crystal & space group & case & method & remark & mean electron effective mass [electron masses] & measured \\
\hline
Cu$_3$Al$_2$InO$_6$ & C2/m, no. 12 & - & DFT-PBEsol & - & 0.59 & - \\
antifluorite Li2Se & Fm-3m & at 2 GPa & DFT-PBEsol & - & 0.36 & - \\
ZnSiN$_2$ & P3m1, no. 156 & -1% isotropic strain within the (10$\bar{1}$0) plane & DFT-PBEsol & - & 0.25 & - \\
zinc-blende CdSe & - & -0.5% isotropic strain within the (001) plane & DFT-PBEsol & - & 0.05 & CdSe (F-43m): electron mass 0.119 m_e (film, doped, 10.5 nm, 4.2 K, cyclotron resonance) \\
fluorite CeO$_2$ & - & +1.5% isotropic strain within the (001) plane & MS2 & doubtful & 3.31 & - \\
tetragonal PtS & - & ε_[001] = -1.5%, uniaxial & DFT-PBEsol & - & 1.12 & - \\
MgO & Fm-3m & at 4.5 GPa & DFT-PBE & - & 0.35 & - \\
ordered Sc$_{0.5}$Al$_{0.5}$N & R$\bar{3}$m, no. 166 & - & PW91 & - & 0.36 & - \\
MgZnO2 & P3m1 & +1.5% uniaxial strain along [0001] & DFT-PBEsol & - & 0.24 & - \\
rock-salt NaBr & Fm-3m & -1.5% biaxial strain in the (110) plane, other dimensions held & DFT (LDA) & - & 0.29 & - \\
BaMg2P2 & P-3m1 & - & PBE+D3(BJ) & - & 0.39 & - \\
BaAlGeH & P3m1, no. 156 & +2% isotropic strain within the (0001) plane & DFT-PBEsol & - & 0.25 & - \\
NaTaN$_2$ & R$\bar{3}$m, no. 166 & - & SCAN & - & 0.61 & - \\
KTaO3 & Pm-3m & -2.4% biaxial strain in the (001) plane & SCAN & - & 0.41 & unstrained KTaO3 (perovskite, Pm-3m): electron mass 0.8 m_e (density-of-states, Seebeck coefficient) \\
zinc-blende SiGe & F-43m & -1% biaxial strain in the (001) plane & GFN1-xTB (tight binding) & doubtful: the gap is so narrow that the bands may be inverted & 0.30 & - \\
NaN3 & R-3m & - & DFT (LDA) & - & 1.42 & - \\
3C-SiC & - & +1% isotropic strain within the (110) plane & revPBE+D3 & doubtful & 0.30 & unstrained SiC (zincblende, F-43m): electron mass 0.31 m_e \\
Li3Sb & Fm-3m & - & DFT-PBEsol & - & 0.36 & - \\
MgZn$_2$O$_3$ & I4/mmm, no. 139 & under uniaxial strain of -2.25% in the [001] direction, other dimensions fixed & DFT-PBEsol & - & 0.24 & - \\
CdCS$_3$ & R$\bar{3}$c, no. 167 & - & DFT-r2SCAN & - & 0.52 & - \\
ordered Ge$_{0.5}$Si$_{0.5}$C & R3m, no. 160 & - & GFN1-xTB (tight binding) & - & 0.34 & - \\
rock-salt SrS & Fm$\bar{3}$m, no. 225 & ε_[111] = +1.2%, uniaxial & optB88-vdW & - & 0.45 & - \\
InI & Cmcm, no. 63 & - & GLLB-SC & - & 0.22 & - \\
Ga$_2$AlSb$_3$ & I$\bar{4}$m2, no. 119 & - & RPBE+D3 & - & 0.04 & - \\